DFT results

Hf4Ta5Si6N18 (C2/m) was studied in DFT-r2SCAN, where its bulk modulus B equals 121 GPa.
Within DFT-r2SCAN, Cu₂NiAl (No. 51) is found to have a bulk modulus B of 167 GPa.
Ag₂Hg₂SiSe₃S₂ (No. 5) was studied in G0W0@r2SCAN (with r2SCAN's spin-orbit coupling added), where its computed lowest direct G₀W₀ quasiparticle gap including SOC equals 1.25 eV and its computed difference between the direct and fundamental band gaps (G0W0+SOC) equals 0.04 eV.
The (101) surface of YOsIr (Imma) was studied in DFT-r2SCAN, where its work function Φ equals 2.89 eV.
Within DFT-r2SCAN, beta-magnesium orthosilicate is found to have a density of 3.47 g/cm^3, an E_compound − E_competing phases of 38 meV atom⁻¹ and a cohesion energy of 5.82 eV atom⁻¹. In the lab, it shows a density of 3.47 g/cm³ (wadsleyite).
Ti₂CdN (No. 166) was studied in DFT-r2SCAN, where its density equals 6.46 g/cm^3, its E_compound − E_competing phases equals 21 meV atom⁻¹, its cohesion energy equals 4.89 eV atom⁻¹ and its DOS at the Fermi level equals 0.43 per eV per atom.
CdZnBe2Te4 (Pc) was studied in r2SCAN+rVV10, where its E_f equals -0.47 eV atom⁻¹.
CaGeI₄ (No. 65) was studied in DFT-r2SCAN, where its density equals 4.27 g/cm^3, its E_compound − E_competing phases equals 71 meV atom⁻¹ and its cohesion energy equals 2.85 eV atom⁻¹.
Zr5ZnSn3 (P63/mcm) was studied in DFT-r2SCAN, where its mean linear thermal expansion coefficient at 300 K within the full quasi-harmonic approximation (r2SCAN) equals 9.3 10⁻⁶/K and its percentage of the positive CTE contribution offset by negative-Grüneisen modes at 300 K (r2SCAN) equals 0.00 %.
PbGe7O16 (P1) was studied in DFT-r2SCAN, where its modulus of elasticity in shear equals 19 GPa and its Young modulus equals 41 GPa.
Within DFT-r2SCAN, Ba₆Mg₂MnHfMo₂O₁₈ (No. 71) is found to have a volume of 13.3 Å³/atom.
Ba6CaNi2W3O18 (P-3m1) was studied in DFT-HSE06, where its computed direct band gap equals 4.19 eV.
ScZr2N (R3m) was studied in DFT-r2SCAN, where its magnetic moment per atom equals 0.00 Bohr magnetons per atom.
Within DFT-r2SCAN, the (10-2) surface of LiSc2(SH)S3 (Pm) is found to have a γ_surf of 0.43 J m⁻².
Within r2SCAN+rVV10, anti-ThCr2Si2-type La₂BiO₂ is found to have a magnetic moment per atom of 0.00 Bohr magnetons per atom.
trimagnesium phosphate (No. 64) was studied in DFT-r2SCAN, where its volume equals 9.8 Å³/atom. Experimentally, Mg3(PO4)2 (P21/c) has a volume of 10.99 Å³/atom (diffraction).
Within DFT-r2SCAN, wurtz-stannite Li₂CdSiS₄ is found to have a bulk modulus B of 44 GPa.
Within DFT-r2SCAN, the Zr₃Ir₃SiB₂ (202̄1) surface (No. 189) is found to have a γ_surf of 2.24 J m⁻².
the W₁₀Ge₁₀Si₉ (100) surface (No. 12) was studied in DFT-r2SCAN, where its γ_surf equals 1.14 J m⁻².
Within DFT-r2SCAN, CsMg2Rh8Ge2As3 (P4/mmm) is found to have a modulus of elasticity in shear of 53 GPa and a Young modulus of 132 GPa.
Within DFT-HSE06, Ca₈Ga₁₂O₂₅(O₂) (No. 160) is found to have a computed band gap E_g of 4.46 eV.
the Co₄Sc₃Cr₂V₃O₁₆ (101̄) surface (No. 3) (slab: large) was studied in the study of adsorption in HSE06 (starting from r2SCAN's structures) (remark: on one of two sides that nearly tie), where its CO adsorption energy (HSE06) equals -0.99 eV.
InGa₂AlAs₄ (No. 121) was studied in r2SCAN+rVV10, where its magnetic moment per atom equals 0.00 Bohr magnetons per atom.
Within DFT-r2SCAN, CuInSi₂O₆ (No. 15) is found to have a volume of 11.6 Å³/atom.
Within HSE06 (on a learned potential's structures, which DFT didn't relax again where its forces were small, with any size correction from that potential's own relaxations, and in HSE06's lattice), gadolinite (Y₂Be₂FeSi₂O₁₀) is found to have a copper interstitial migration energy along the most favorable pathway (HSE06) of 1.41 eV.
MgSc₂SnO₆ (No. 148) was studied in DFT-r2SCAN, where its density equals 4.57 g/cm^3, its E_compound − E_competing phases equals 110 meV atom⁻¹ and its cohesion energy equals 5.98 eV atom⁻¹.
Within DFT-HSE06, rocksalt magnesium selenide is found to have a computed direct band gap of 3.59 eV. Measurements on MgSe (zincblende, F-43m) find a band gap of 4.0 eV.
Cu2Sb-type manganese aluminum germanide was studied in DFT-r2SCAN, where its maximum magnetic moment on an individual atom equals 2.56 μ_B, its J_s equals 0.62 T, its absolute value of the spin polarization at E_F equals 46 % and its energy advantage of parallel spin alignment over the best alternative arrangement equals 25 meV per magnetic atom. Measurements on it find an ordered moment of 1.7 μB (Cu2Sb type, for Mn, M(I) site) and a saturation magnetisation of 0.36 T.
Within DFT-r2SCAN, La₄Rh₇Ga₆ (No. 229) is found to have a modulus of elasticity in shear of 39 GPa and a Young modulus of 105 GPa.
Within DFT-r2SCAN, Ho₂ReB₆ (No. 55) is found to have a density of 10.04 g/cm^3, an E_compound − E_competing phases of -33 meV atom⁻¹ and a DOS at the Fermi level of 0.19 per eV per atom.
CoHfN₂ (No. 156) was studied in DFT-r2SCAN, where its modulus of elasticity in shear equals 89 GPa and its Young modulus equals 232 GPa.
Within DFT-r2SCAN, aluminium telluride (No. 9) is found to have a volume of 32.7 Å³/atom.